Computed values

| crystal | space group | system | theory | remark | result | experiment |
|---|---|---|---|---|---|---|
| LuGa3 | Pm-3m | - | PBEsol | - | cell length a 4.144 angstrom; D_calc 8.965 g cm⁻³; average nearest-neighbour interatomic distance 2.930 angstrom | a = 4.19 Å (Cu3Au type) |
| tetragonal Cu4SbAs | No. 99 | +0.75% (001) biaxial strain | PBE | - | cell length a 3.963 angstrom; lattice constant c 6.000 angstrom; D_calc 7.945 g cm⁻³; average nearest-neighbour interatomic distance 2.546 angstrom; minimum first-shell distance around Cu 2.534 angstrom; longest center-to-vertex distance in the Cu coordination polyhedron 2.804 angstrom | - |
| orthorhombic InB5As6 | No. 38 | - | rev-vdW-DF2 | - | cell length a 7.224 angstrom; lattice constant b 3.489 angstrom; lattice constant c 18.89 angstrom; D_calc 4.312 g cm⁻³; average nearest-neighbour interatomic distance 2.008 angstrom; minimum first-shell distance around As 1.872 angstrom | - |
| CoPd2NiGe4 | Pm | -0.75% uniaxial strain along [001] | LDA | - | cell length a 5.507 angstrom; lattice constant b 3.413 angstrom; lattice constant c 5.953 angstrom; D_calc 9.217 g cm⁻³; average nearest-neighbour interatomic distance 2.369 angstrom; minimum first-shell distance around Ni 2.391 angstrom | - |
| trigonal CdMgTe2 | No. 156 | - | PBE | - | cell length a 4.645 angstrom; lattice constant c 7.581 angstrom; D_calc 4.594 g cm⁻³; average nearest-neighbour interatomic distance 2.835 angstrom | - |
| MnTe | Cmcm | -2% uniaxial strain along [010] | PBEsol | - | cell length a 3.919 angstrom; lattice constant b 7.240 angstrom; lattice constant c 5.834 angstrom; D_calc 7.324 g cm⁻³; average nearest-neighbour interatomic distance 2.735 angstrom; minimum first-shell distance around Mn 2.735 angstrom | unstrained MnTe (hexagonal, P63/mmc): density 6 g/cm³ (298 K) |
| pyrochlore Cd2Os2O7 | - | -3% [111] uniaxial strain | PBEsol | - | cell length a 10.15 angstrom; D_calc 9.132 g cm⁻³; average nearest-neighbour interatomic distance 1.992 angstrom; minimum first-shell distance around Cd 2.163 angstrom; longest center-to-vertex distance in the Cd coordination polyhedron 2.208 angstrom; average lateral strain 0.876 % | unstrained Cd2Os2O7 (pyrochlore, Fd-3m): a = 10.16 Å (single crystal, 180 K, single-crystal X-ray diffraction) |
| orthorhombic ZnSiO3 | No. 72 | +1.5% [100] uniaxial strain | PBEsol | - | cell length a 9.494 angstrom; lattice constant b 10.78 angstrom; lattice constant c 5.485 angstrom; D_calc 3.347 g cm⁻³; average nearest-neighbour interatomic distance 1.690 angstrom; minimum first-shell distance around Si 1.627 angstrom | unstrained ZnSiO3 (ilmenite, R-3): density 5.253 g/cm³ (X-ray density, powder X-ray diffraction) |
| trigonal HfZrMo4N6 | No. 149 | +0.5% (0001) biaxial strain | r2SCAN | - | cell length a 5.084 angstrom; lattice constant c 5.736 angstrom; D_calc 9.538 g cm⁻³; average nearest-neighbour interatomic distance 2.202 angstrom; minimum first-shell distance around Zr 2.259 angstrom; longest center-to-vertex distance in the Zr coordination polyhedron 2.259 angstrom | - |
| Rb2AgInCl6 double perovskite | - | - | r2SCAN | - | cell length a 10.41 angstrom; D_calc 3.574 g cm⁻³; average nearest-neighbour interatomic distance 2.771 angstrom; minimum first-shell distance around Rb 3.680 angstrom; longest center-to-vertex distance in the Rb coordination polyhedron 3.680 angstrom | - |
| MnBi | P63/mmc | at 4.5 GPa | PBEsol | - | cell length a 4.137 angstrom; lattice constant c 5.507 angstrom; D_calc 10.74 g cm⁻³; average nearest-neighbour interatomic distance 2.755 angstrom; minimum first-shell distance around Bi 2.757 angstrom; longest center-to-vertex distance in the Bi coordination polyhedron 2.757 angstrom | MnBi (NiAs type, P63/mmc) at ambient pressure: a = 4.27, c = 6.15 Å; MnBi (low-temperature phase (LTP), P63/mmc) at ambient pressure: density 9.013 g/cm³ (calculated from unit cell) |
| tetragonal Mn3Co | No. 123 | +2% (001) biaxial strain | PBE | doubtful | cell length a 4.134 angstrom; lattice constant c 2.801 angstrom; D_calc 7.761 g cm⁻³; average nearest-neighbour interatomic distance 2.497 angstrom; minimum first-shell distance around Mn 2.497 angstrom; longest center-to-vertex distance in the Mn coordination polyhedron 2.497 angstrom | - |